formula	space group	system	experiment	functional	remark	result
Sc4CuAg5	Cmmm	-	-	DFT-PBEsol	-	calculated bandgap energy 0.00 eV
cubic intermetallic VRh3	Pm-3m, No. 221	silver at the rhodium position (Ag_{Rh}), sublattice concentration 1/24	-	hybrid DFT (HSE06)	-	DOS within ~0.4 eV of EF 0.462 states/eV per atom
trigonal intermetallic Pt4Pd7Ni	P-3m1, No. 164	-	-	DFT-PBEsol	-	DOS within ~0.4 eV of EF 1.614 states/eV per atom; spin polarization near the Fermi level -10.37 %; largest local spin magnetic moment μ_spin 0.880 μB
Zr8Ge2C3N3	P-3m1	-	-	HSE12s	-	DOS within ~0.4 eV of EF 0.263 states/eV per atom
orthorhombic Na3 O1 P1 S3	Cmc2_1, No. 36	-	a = 9.511, b = 11.546, c = 5.932 Å (diffraction, on the paper's own axes)	hybrid DFT (HSE06)	-	a 9.556 angstrom; b 11.62 angstrom; c 5.932 angstrom
cubic intermetallic ZrTa2	Fd-3m, No. 227	neutral tantalum vacancy defect (VTa), supercell of 24 atoms, under tantalum-rich conditions	-	PET-OMat-S (machine-learned potential)	-	energy of formation 1.89 eV
orthorhombic zirconium aluminum nitride Zr3AlN(110)	Cmcm, No. 63	film 9.6 angstroms in thickness	-	DFT (r2SCAN)	-	γ_surf 2.16 J m⁻²
CuI3	P-1	neutral I vacancy (site 1 of 3), 32-atom cell	-	DFT (r2SCAN)	-	average outward displacement of the defect's nearest neighbors 0.430 angstrom; greatest distance moved by any host atom 0.569 angstrom
Cs3Cl2Br	P-3m1	O substituting for Cl, 1 in 8	-	hybrid DFT (HSE06)	doubtful	calculated largest spacing between adjacent energy levels near the Fermi level 3.570 eV
orthorhombic intermetallic Fe5Pt4Ni	Pmmm, No. 47	-	-	DFT-PBEsol	-	magnetic moment 1.61 μB/atom
SiGe3S4	Cm	-	-	PBEsol+D3(BJ)	doubtful: it includes the strain energy of another functional's geometry	formation energy -0.34 eV per atom
monoclinic scandium indium aluminum nitride ScInAl4N6	Cm, No. 8	-	-	DFT-PBEsol	-	crystal density 4.106 g/cc; mean nearest-neighbor separation 1.923 angstrom; a 11.87 angstrom; b 3.232 angstrom; c 7.667 angstrom; angle β between the conventional lattice vectors a and c 104.7 degrees
tetragonal intermetallic SrZnRhSn2(100)	P4/nmm, No. 129	film 4.6 angstroms in thickness	-	WC	doubtful	DOS within ~0.2 eV of EF 0.528 states/eV per atom
tetragonal intermetallic Ir4Ni5(110)	I4/mmm, No. 139	film 16.5 angstroms in thickness	-	DFT-PBEsol	-	work function 5.31 eV
monoclinic cesium zinc indium phosphide CsZnInP2(010)	C2/m, No. 12	film 4.2 angstroms in thickness	-	BEEF-vdW	-	E_vac − E_VBM 4.11 eV
tetragonal copper mercury gallium telluride CuHg2GaTe4	I-42m, No. 121	nickel at the copper position (NiCu), sublattice concentration 1/4	-	WC	-	total spin magnetic moment of the cell 0.965 μB; largest local spin magnetic moment μ_spin 0.599 μB